At the DFT-r2SCAN level, rock-salt LiCl (Fm-3m) shows a V/N of 16.6 A^3/atom. Measurements on LiCl (Fm-3m) find a volume of 17.00 Å³/atom (diffraction).
According to DFT-PBEsol, rock-salt TaC (Fm-3m) (+0.5% biaxial strain in the (001) plane) has a V/N of 11.0 A^3/atom. Experiment gives unstrained TaC (Fm-3m) a volume of 11.04 Å³/atom (diffraction).
At the PET-OMAD-S (machine-learned potential) level, alpha′-Ag3In (remark: without LO-TO splitting) shows a highest-frequency Γ mode without LO–TO splitting of 157 cm^-1.
At the r2SCAN+D3(BJ) level, lithium barium fluoride (Pm-3m, cubic) (remark: doubtful: it includes the strain energy of another functional's geometry) shows a formation energy per atom of -3.81 eV atom⁻¹.
At the PET-OMAD-S (machine-learned potential) level, Al3PN2 (I-4m2, tetragonal) shows a G_VRH of 68.17 GPa, a Young's modulus (Voigt–Reuss–Hill average) of 176.6 GPa, a C11 of 228.6 GPa, a C12 of 83.26 GPa, a C13 of 119.2 GPa and a C33 of 193.3 GPa.
According to DFT-PBE, Li4HCl3 (Pm-3m, cubic) (remark: doubtful: the cell and its end members may not have kept one structure) has a formation energy referenced to the Fm-3m phases of LiCl and LiH of 75.17 meV per atom.
At the DFT-r2SCAN level, α-Ti (P63/mmc) shows an electronic density of states near the Fermi level (within about 0.2 eV) of 0.903 states/eV per atom, a mean carrier speed at the Fermi energy of 3.017 10⁵ m/s, a direction-averaged Drude plasma frequency of 3.904 eV, an intraband plasma frequency ωp (E ∥ ab) of 3.839 eV, an intraband plasma frequency ωp (E ∥ c) of 4.032 eV and a direction-averaged ρλ of 12.08 10⁻¹⁶ Ω m². In the lab, Ti (P63/mmc) shows a plasma energy of 2.52 eV (Drude fit by eye to infrared optical constants).
At the DFT-PBEsol level, niccolite (nickel arsenide) (2 GPa) shows a ΔV/V of -1.247 %.
According to DFT-PBEsol, L12 ZrIr3 (Pm-3m) has a bulk modulus K of 298 GPa.
According to DFT-PBEsol, TaZr2TiN4 (tantalum zirconium titanium nitride) (P4/mmm, tetragonal) has a room-temperature resistivity of 25.0 μΩ·cm.
According to DFT-PBE, ordered In0.5Al0.5N (P3m1, trigonal) (remark: doubtful: it includes the strain energy of another functional's geometry) has a formation energy per atom of -0.51 eV atom⁻¹.
According to DFT-PBEsol, Ca3NSb (Pm-3m) has a Poisson's ratio (Hill) of 0.168, a longitudinal sound velocity vl (polycrystalline) of 5.908 km/s, a transverse sound velocity vt of the polycrystalline aggregate of 3.733 km/s and a Debye temperature (elastic) of 435.6 K.
According to DFT-PBEsol, CdSnS2 (cadmium tin sulfide) (P3m1, trigonal) (at the lattice parameters of CdZnS2) has a mean NN distance of 2.379 Å and a ⟨d⟩ from the Sn site to its 4 NNs of 2.555 Å.
At the SevenNet-l3i5 (machine-learned potential) level, TaMoC2 (tantalum molybdenum carbide) (P-6m2, hexagonal) shows a C44 of 137.4 GPa, a Poisson's ratio (Hill) of 0.268, a longitudinal sound velocity vl (polycrystalline) of 6.531 km/s, a transverse sound velocity vt of the polycrystalline aggregate of 3.679 km/s and a Debye temperature (elastic) of 548.2 K.
At the DFT-PBEsol level, rutile stannic oxide (P4_2/mnm, tetragonal) shows a hole effective mass mh* harmonically averaged over directions of 1.384 m₀, a G_VRH of 87.13 GPa, a Young's modulus (Voigt–Reuss–Hill average) of 226.8 GPa, a C11 of 228.0 GPa, a C12 of 161.5 GPa and a C13 of 142.6 GPa. As measured, it has a shear modulus of 101.8 GPa (rutile), a Young's modulus of 263 GPa (298 K), a C11 of 261.7 GPa (cassiterite (rutile structure), 298 K), a C12 of 177.2 GPa (single crystal) and a C13 of 155.5 GPa (single crystal).
According to DFT-PBEsol, rocksalt hafnium mononitride (Fm-3m, cubic) has an electronic density of states near the Fermi level (within about 0.4 eV) of 0.296 states/eV per atom, a direction-averaged Drude plasma frequency of 9.319 eV and a direction-averaged ρλ of 6.507 10⁻¹⁶ Ω m². Measurements on HfN (Fm-3m) find a plasma energy of 7.3 eV (film, 295 K, Drude-Lorentz fit to published optical spectra).
At the WC level, Nb2VB6 (niobium vanadium boride) (R-3m, rhombohedral) (remark: doubtful: it includes the strain energy of another functional's geometry) shows a formation energy referenced to the P6/mmm phases of NbB2 and VB2 of 29.95 meV per atom.
According to DFT-PBEsol, MgCu2-type ZrW2 has a room-temperature resistivity of 11.5 μΩ·cm.
At the DFT-PBEsol level, ordered CdSe0.75S0.25 (P-43m, cubic) shows a bulk modulus K of 54 GPa.
According to DFT-PBEsol, body-centered cubic vanadium (3 GPa) has a bulk modulus K of 209 GPa. Measurements on V (bcc, Im-3m) at ambient pressure find a bulk modulus of 160 GPa.
At the DFT-r2SCAN level, TiMoN2 (titanium molybdenum nitride) (Imm2, orthorhombic) ((001)-plane biaxial strain: -1.6%) shows a V/N of 9.6 A^3/atom.
At the RPBE level, barium nitride hydride (R-3m, rhombohedral) shows a V/N of 25.6 A^3/atom. In experiments on Ba2NH (R-3m), the volume is 23.97 Å³/atom (293 K, diffraction).
At the PET-OMAD-S (machine-learned potential) level, ruthenium metal (4.5 GPa) shows a V/N of 13.1 A^3/atom. As measured, Ru (P63/mmc) at ambient pressure has a volume of 13.57 Å³/atom (diffraction).
According to DFT-PBEsol, silicon disulfide (P4_12_12, tetragonal) (remark: without LO-TO splitting) has a highest-frequency Γ mode without LO–TO splitting of 577 cm^-1. In the lab, SiS2 (bulk chain structure of edge-sharing tetrahedra, Ibam) shows a highest zone-centre phonon of 630 cm⁻¹ (Raman).
According to GLLB-SC, indium(III) phosphide (1.5 GPa) has a hole effective mass mh* harmonically averaged over directions of 0.190 m₀. In experiments on InP (sphalerite, F-43m) at ambient pressure, the hole mass is 0.4 m_e.
According to DFT-PBEsol, indium(III) antimonide (2 GPa) (remark: without LO-TO splitting) has a highest-frequency Γ mode without LO–TO splitting of 183 cm^-1. Experimentally, InSb (zinc blende, F-43m) at ambient pressure has a highest zone-centre phonon of 180 cm⁻¹ (Raman spectroscopy).
According to DFT-PBEsol, chalcopyrite lithium gallium telluride (0.5 GPa) has a V/N of 28.9 A^3/atom.
According to MACE-MPA-0 (machine-learned potential), RuMo3N4 (ruthenium molybdenum nitride) (P-6m2, hexagonal) has a bulk modulus K of 352 GPa.
At the PET-OMat-S (machine-learned potential) level, A-type lanthana ((0001)-plane biaxial strain: -2.4%) shows an energy difference ΔE with respect to the unstrained lattice of 13.48 meV per atom and an average in-plane stress (tensile positive) of -5.572 GPa.
According to DFT (LDA), RuNiAl2 (P4/mmm) (on the lattice of RuNiSi2) has an electronic density of states near the Fermi level (within about 0.2 eV) of 0.335 states/eV per atom and a mean carrier speed at the Fermi energy of 5.513 10⁵ m/s.
At the DFT-PBEsol level, HfRuPdSi2 (I-4m2) shows a density ρ of 9.724 g/cm³, a mean NN distance of 2.454 Å, a cell parameter a of 3.901 Å, a c-axis length of 9.925 Å and a ⟨d⟩ from the Pd site to its 4 NNs of 2.368 Å.
According to DFT-PBEsol, the Ir-Cu-Al compound IrCuAl2 (P4/mmm, tetragonal) has a formation energy per atom of -0.58 eV atom⁻¹.